| compound | symmetry | case | functional | remark | result | experimental value |
|---|---|---|---|---|---|---|
| Be24 Hf1 Mn1 | C2/m, #12 | - | DFT-PBE | - | near-Fermi-level density of states (DOS, window half-width ≈ 0.4 eV) 0.207 states/eV per atom; spin polarization ratio near the Fermi energy -1.44 %; maximum local spin moment 2.337 Bohr magnetons | - |
| hafnium orthosilicate | P21/c, #14 | (001) facet, 10.0 Å film | DFT-PBE | - | E_surf 0.95 J m⁻² | - |
| cubic cadmium(II) telluride | - | - | PBE+D3(BJ) | doubtful: it includes the strain energy of another functional's geometry | heat of formation -0.34 eV/atom | formation enthalpy -92.5 kJ/mol (single crystal, 298 K) |
| galena (lead sulphide) | - | - | DFT-PBE | - | theoretical widest band gap in the vicinity of the Fermi level 0.493 eV; theoretical ε(lowest unoccupied) − ε(highest occupied) 0.493 eV | band gap 0.4 eV (galena) |
| Cu2 N3 P1 Rb2 Ti2 | Fmm2, #42 | - | DFT-PBEsol | - | electron effective mass m* 0.89 m₀ | - |
| Au1 Pb4 Rh1 | I422, #97 | (100) facet, 14.2 Å film | DFT (LDA) | - | work function Φ 3.87 eV | - |
| silicon dioxide | Cc, #9 | (010) facet, 4.3 Å film | WC | - | theoretical bandgap 5.57 eV | bulk SiO2 (phase not stated): band gap 9.2 eV |
| In1 O3 Sc1 | R-3, #148 | - | DFT-PBEsol | - | hole effective mass (harmonic mean over directions) 1.800 m₀; shear modulus (VRH average) 72.29 GPa; Young's modulus (Voigt–Reuss–Hill average) 190.8 GPa; stiffness matrix element C11 300.7 GPa; stiffness matrix element C12 156.6 GPa; stiffness matrix element C13 116.7 GPa | - |
| Mn7 N2 V1 | P4/mmm, #123 | - | MACE-MPA-0 (machine-learned potential) | - | bulk modulus K 150 GPa | - |
| Bi2 Ge4 Nb3 Sb2 Ta1 | I4mm, #107 | - | DFT-PBE | - | theoretical bandgap 0.00 eV | - |
| CsCl-type LiPd | Pm-3m, #221 | - | PET-OMat-S (machine-learned potential) | - | heat of formation -0.43 eV/atom | - |
| B3 Ga1 P4 | P-43m, #215 | - | SevenNet-0 (machine-learned potential) | - | bulk modulus K 108 GPa | - |
| Fe2CoNiB4 | Pm | Mn substituting for Fe (site 1 of 2), 1 in 8 | DFT-PBE | - | near-Fermi-level density of states (DOS, window half-width ≈ 0.4 eV) 0.561 states/eV per atom; spin polarization ratio near the Fermi energy -35.39 %; net magnetic moment of the simulation cell (spin only) 6.562 Bohr magnetons; maximum local spin moment 1.309 Bohr magnetons | - |
| In2Ga2Te2SeS | - | sheet | DFT-HSE06 | doubtful: it includes the strain energy of another functional's geometry | mixing enthalpy ΔH_mix with respect to In4Te2SeS and Ga4Te2SeS in the same 2D structure 9.275 meV per atom | - |
| B2 MgSc | Pm-3m, #221 | (110) facet, 7.6 Å film | DFT (LDA) | - | density of states at the Fermi level 1.301 states/eV per atom | - |
| theta-aluminium oxide | - | - | MACE-MPA-0 (machine-learned potential) | - | average volume per atom 9.7 Å³ per atom | volume 9.37 Å³/atom (diffraction) |